Computed values

formula; space group; case; theory; remark; result; experiment
In3Te; Imma; -; r²SCAN+rVV10; -; "volumetric mass density 6.90 g/cm^3; decomposition energy ΔEd (compound minus competing phases) 54 meV per atom; cohesive energy 2.78 eV atom⁻¹; density of states at the Fermi energy 0.36 per eV per atom"; -
AuCa2Pd3Si4; P-4m2; (101) face; r2SCAN; -; surface energy γ 1.2 J m⁻²; -
Ag16Cu8P7Se32Tc; P1; -; r2SCAN; -; "volumetric mass density 5.74 g/cm^3; decomposition energy ΔEd (compound minus competing phases) 30 meV per atom; cohesive energy 3.11 eV atom⁻¹"; -
CaCoCr2Mg28O32; Fmm2; -; HSE06; -; calculated band gap 2.1 eV; -
F5MgSb; C2/c; -; r²SCAN+rVV10; -; "volumetric mass density 4.13 g/cm^3; decomposition energy ΔEd (compound minus competing phases) 72 meV per atom; cohesive energy 4.31 eV atom⁻¹"; -
O9Ta2Zn4; P-3c1; -; HSE06; -; calculated band gap 4.8 eV; -
Ca2O8Pt3; C2/m; -; r2SCAN; -; V/N 13 A^3/atom; Ca2O8Pt3 (R-3m): volume = 13.13 Å³/atom (diffraction)
BeCd11Hg12O24; C2/m; -; r²SCANh; -; calculated band gap 1.8 eV; -
alpha-KNO3; -; -; r²SCAN+rVV10; -; V/N 15 A^3/atom; volume = 15.96 Å³/atom (298 K, diffraction)
O11Sr4V4; R-3m; -; r2SCAN; -; V/N 13 A^3/atom; -
CsN2Nb; Fd-3m; (111) face; r2SCAN; -; E_vac − E_VBM 2.7 eV; -
ClO3SeTb; Pnma; (010) face, against: GaN; r²SCAN+rVV10; 4f levels left out; "ionization energy (IE) calculated with a semilocal XC functional 7.68 eV; CBM depth below vacuum (semi-local functional) 2.77 eV"; -
Al4BaRh; Pmma; -; r2SCAN; -; enthalpy of formation -0.6 eV atom⁻¹; -
AuLa3O; Pm-3m; -; r²SCAN+rVV10; -; "shear modulus μ 29 GPa; modulus of elasticity 77 GPa"; -
AgCd2AlS4; I-42m; -; HSE06; -; "calculated Eg^dir 2.49 eV; calculated Eg^SOC 2.46 eV; volumetric mass density 4.32 g/cm^3; decomposition energy ΔEd (compound minus competing phases) 0 meV per atom"; -
InLiTe2; I-42d; -; HSE06+D3; -; "calculated Eg^dir 2.47 eV; calculated Eg^SOC 2.16 eV; volumetric mass density 5.08 g/cm^3; decomposition energy ΔEd (compound minus competing phases) -23 meV per atom"; band gap = 1.5 eV (tetragonal, direct), band gap = 1.46 eV (chalcopyrite), density = 4.87 g/cm³ (tetragonal)